Calculated properties

DFT-LDA gives a neutral Al vacancy (V_Al) (site 3 of 6) in Al3As2Sb [P3m1, #156] (48-atom cell, from the pure elements) (remark: doubtful: it includes the strain energy of another functional's geometry) a formation energy of 3.38 eV.
PBE+D3(BJ) gives a neutral S-on-W antisite in WMo3S7Se [P3m1] (48-atom cell) a mean outward NN displacement Δr around the defect of 0.018 Å and a maximum change in position of a host atom of 0.064 Å.
SevenNet-0+D3(BJ) (machine-learned potential) predicts that a (010)-oriented calcium difluoride surface [Pnma, #62] (5.5 Å film) has a surface energy per unit area of 0.81 J m-2. Measurements on CaF2 (Fm-3m) find a surface energy of 0.45 J/m² (298 K).
DFT (r2SCAN) gives CoPt3Cu2 [P3m1, #156] a mean density of states in a window of roughly ±0.4 eV centred on E_F of 0.626 states/eV per atom, a degree of spin polarisation around E_F of -28.88 % and a largest local magnetic moment (spin contribution) of 2.078 μ_B.
DFT-LDA gives Fe4SiGeO8 [F-43m, #216] a mean density of states in a window of roughly ±0.4 eV centred on E_F of 0.444 states/eV per atom, a degree of spin polarisation around E_F of -82.85 %, a largest local magnetic moment (spin contribution) of 3.512 μ_B and a Fe2SiO4–Fe2GeO4 mixing energy (Fd-3m endmembers as reference) of -2.825 meV/atom.
DFT (PBEsol) predicts that neutral antisite As on the In sublattice (As_In) in In4As3P [P-43m, #215] (32-atom cell, from the pure elements) (remark: doubtful: it includes the strain energy of another functional's geometry) has a formation energy of 1.63 eV.
rev-vdW-DF2 gives a sheet of CuSnO2 [P4mm, #99] (1 layer) an E_vac − E_F of 5.28 eV.
DFT (PBEsol) predicts that the (100) surface of Pt2Si [I4/mmm] (11.8 Å film) has a surface energy per unit area of 1.83 J m-2.
SCAN predicts that NbWS2Se2 [P3m1, #156] has a mean density of states in a window of roughly ±0.4 eV centred on E_F of 0.372 states/eV per atom.
SevenNet-l3i5 (machine-learned potential) predicts that neutral antisite Sn on the Si sublattice (Sn_Si) in SnSiO4 [Cmmm, #65] (24-atom cell, from the pure elements) has a formation energy of 3.31 eV.
DFT (r2SCAN) predicts that Hf3ZrO8 [I-42m, #121] has a volume of 11.1 Å3/atom.
DFT (r2SCAN) predicts that the (111) surface of Cu2O [Pn-3m] (12.1 Å film) has a mean NN distance of 1.839 Å, a slab thickness between the outermost nuclei of 11.12 Å and a minimum distance between any two atoms of 1.815 Å.
DFT (PBEsol) gives a neutral Ge vacancy (V_Ge) in ilmenite-type zinc metagermanate (40-atom cell) a total magnetization of the cell of 4 μ_B and a largest local magnetic moment (spin contribution) of 0.395 μ_B.
DFT (PBEsol) predicts that neutral antisite Fe on the Pt sublattice (Fe_Pt) in PtCoFe6 [R-3m, #166] (32-atom cell) has a mean outward NN displacement Δr around the defect of -0.040 Å and a maximum change in position of a host atom of 0.075 Å.
optB88-vdW predicts that a neutral In vacancy (V_In) (site 2 of 2) in Sc4In3N7 [C2/m, #12] (42-atom cell) (remark: doubtful: the moment doesn't fit the electron count, so bands are partly filled on this k-mesh) has a total magnetization of the cell of 2.285 μ_B and a largest local magnetic moment (spin contribution) of 0.347 μ_B.
PBEsol+D3 predicts that a sheet of brucite (MgH2O2) (1 layer) has a conduction band minimum below the vacuum level of 0.48 eV.
HSE06@PBE predicts that M'-type yttrium orthotantalate has a calculated direct band gap of 6.354 eV. As measured, YTaO4 (C2/c) has an optical gap of 5.0 eV (single crystal, absorption edge from Tauc plots of polarized transmittance).
HSE06@PBE gives Bi2Sb2Se3Te3 [C2/m, #12] (remark: doubtful: the step to a band edge, which was taken from another method's bands, may not hold here) a calculated band gap E_g of 0.00 eV.
DFT (r2SCAN) gives Pb2TeS [P4/mmm, #123] a max. Γ phonon freq. (computed cell) of 99.74 cm-1.
DFT-LDA gives BiNbTe3Se [Pmn21] a volume of 29.1 Å3/atom.
PET-OMat-S (machine-learned potential) gives a neutral N vacancy (V_N) (next to 4 Al) in GaAl2BN4 [Pm, #6] (32-atom cell, from the pure elements) (remark: doubtful: it includes the strain energy of another functional's geometry) a formation energy of 4.14 eV.
DFT (PBE) gives La3LuO4Cl4 [I4mm] (remark: doubtful: the cell and its end members may not have kept one structure) a LaOCl–LuOCl mixing energy (P4/nmm endmembers as reference) of 14.68 meV/atom.
DFT-LDA gives Zr2O2STe [P21, #4] an incompressibility of 132 GPa.
DFT (PBEsol) gives the (111) surface of K2MoCl6 [Fm-3m] (16.8 Å film) (remark: doubtful) a net magnetic moment μ of 0.22 Bohr magnetons per atom.
SevenNet-l3i5 (machine-learned potential) gives a neutral Al self-interstitial (Al_i) in Al2PAs [R3m, #160] (28-atom cell, from the pure elements) a formation energy of 2.38 eV.
DFT (PBE) gives a (001)-oriented CoNiSi2 surface [P21, #4] (13.3 Å film) an E_vac − E_F of 4.74 eV.
DFT (PBEsol) gives Pb3CdSe4 [R-3m] an a-axis lattice constant of 4.237 Å and a length of lattice vector c of 41.34 Å.
DFT-LDA predicts that In2Ga6P6SbAs [P1, #1] has a hole effective mass (harmonic mean over directions) of 0.114 m0.
DFT (PBEsol) predicts that TiV3O8 [P2/m, #10] has a ΔE_f of -2.59 eV atom⁻¹.
DFT (PBE) gives a (010)-oriented indium(II) sulfide surface [Pnnm, #58] (5.3 Å film) a surface energy per unit area of 0.64 J m-2.
PBE+D3(BJ) predicts that Ti2Cl3I2Br [Pm, #6] (remark: doubtful) has a degree of spin polarisation around E_F of 12.57 %.
HSE06@PBE gives Ge replacing Si (Ge_Si) (site 1 of 2) in sodium monosilicide [C2/c, #15] (1 in 16) (remark: doubtful) a calculated largest E_g near the Fermi energy of 1.658 eV.